ordered GaP0.4As0.6 (R3m) by r²SCAN → cell volume per atom 21.7 Å³/atom
RuNiSi2 (Pmn2_1), neutral V_{Ru} center, 32-atom supercell by PBE → average displacement of first-nearest-neighbor atoms away from the defect site -0.106 angstrom, greatest distance moved by any host atom 0.175 angstrom
ordered Sc0.6Al0.4N (Immm) by PBE (remark: doubtful: it includes the strain energy of another functional's geometry) → ΔHf -1.63 eV/atom
PbSi4C5 (I-4), neutral C vacancy (4-fold site), 30-atom cell by PBEsol → average displacement of first-nearest-neighbor atoms away from the defect site 0.016 angstrom, greatest distance moved by any host atom 0.050 angstrom
aluminium (Al) (Fm-3m), neutral V_{Al} center, 27-atom cell, μi = μi(pure element) by r²SCAN (remark: doubtful) → formation energy 0.71 eV [expt.: Al (fcc, Fm-3m): vacancy formation energy = 0.67 eV (weighted average of published experiments)]
Ti3MoN2 (Imm2) by PET-MAD-S 1.6 (machine-learned potential) → lowest zone-center optical phonon frequency (negative if imaginary) 176.8 cm^-1
ZrTi2N3 (I4/mmm), (110) surface, 4.4 Å slab by r²SCAN → DOS within ~0.2 eV of EF 0.502 states/eV per atom
cubic double perovskite barium yttrium niobate by HSE06@PBE → computed band gap 4.82 eV [expt.: band gap = 3.8 eV (powder, diffuse reflectance)]
Cd6SeTe5 (Cm) by PBEsol → cell volume per atom 33.2 Å³/atom
PtNiSi (P3m1), (11-20) surface, 3.9 Å slab by PBE → surface energy γ 1.64 J/m^2
titanium monoboride (TiB) (Pnma), (001) surface, 9.1 Å slab by PBE → DOS within ~0.2 eV of EF 0.721 states/eV per atom
TaMoC2 (P-6m2) by SevenNet-l3i5 (machine-learned potential) → cell volume per atom 11.0 Å³/atom
WMoS3Se (Cm) by GLLB-SC → computed band gap 1.48 eV
InBi (P4/nmm), (001) surface, 4.9 Å film by PW91 (remark: doubtful: it includes the strain energy of another functional's geometry) → surface energy γ 0.16 J/m^2
ordered GaP0.5Sb0.5 (Pmn2_1), (110) surface, 10.7 Å slab by PBE → surface energy γ 0.37 J/m^2
YMn6Sn5Ge (P-6m2) by PBE → net magnetic moment μ 0.97 μB per atom
ordered LiI0.75Cl0.25 (Pm-3m) by PBE → ΔHf -1.38 eV/atom
antiperovskite Ca3SnO, neutral V_{Sn} center, 35-atom cell, μi = μi(pure element) by PBE+D3(BJ) (remark: doubtful: it includes the strain energy of another functional's geometry) → formation energy 4.52 eV
Ga2SeS (P-6m2), Ge substituting for Ga (next to 1 Ga and 3 Se), 1 in 16 by PBE+D3(BJ) (remark: doubtful: the moment doesn't fit the electron count, so bands are partly filled on this k-mesh) → computed largest energy gap near the Fermi level 0.344 eV, computed HOMO-LUMO gap 0.000 eV
alpha-sodium metaaluminate, (11-20) surface, 8.6 Å slab by optB86b-vdW → E_vac − E_VBM 5.14 eV
CsKPbO3 (P2_1/m) by MS2 (remark: doubtful: it includes the strain energy of another functional's geometry) → ΔHf -1.36 eV/atom
ordered HgS0.5Se0.5 (P3m1), (11-20) surface, 8.5 Å slab by PBEsol → E_vac − E_CBM 4.71 eV
CsLiS (P63/mmc), (11-20) surface, 4.3 Å film by r²SCAN → E_vac − E_CBM 1.02 eV
Si5C3Ge2 (Cm) by optB88-vdW (remark: doubtful: it includes the strain energy of another functional's geometry) → ΔHf 0.20 eV/atom
InGa2Al2As5 (Cm), (010) surface, 4.1 Å film by PBE → mean nearest-neighbour (NN) spacing 2.447 angstrom, extent of the slab's atomic coordinates along the surface normal 2.829 angstrom, shortest interatomic distance 2.416 angstrom
Si2CGe (Pmn2_1), (100) surface, 5.1 Å slab by PBEsol → DOS within ~0.2 eV of EF 0.445 states/eV per atom
2H-zinc(II) sulfide, (10-10) surface, 10.0 Å slab by PBE → E_vac − E_VBM 6.01 eV [expt.: ZnS (phase not stated): ionisation energy = 7.5 eV]
HfZrSi2S2 (Imma) by r²SCAN (remark: doubtful: it includes the strain energy of another functional's geometry) → ΔHf -1.31 eV/atom
rhombohedral CrCl3 (R-3), sheet, 1 layer by rev-vdW-DF2 → E_vac − E_CBM 4.99 eV
wolframite indium orthotantalate by SevenNet-0 (machine-learned potential) → cell volume per atom 12.5 Å³/atom [expt.: volume = 11.98 Å³/atom (diffraction)]
B1 lithium chloride, (110) surface, 9.0 Å slab by WC (remark: doubtful: it includes the strain energy of another functional's geometry) → surface energy γ 0.37 J/m^2
ordered InSe0.5S0.5 (R3m) by PBE+D3(BJ) → cell volume per atom 27.8 Å³/atom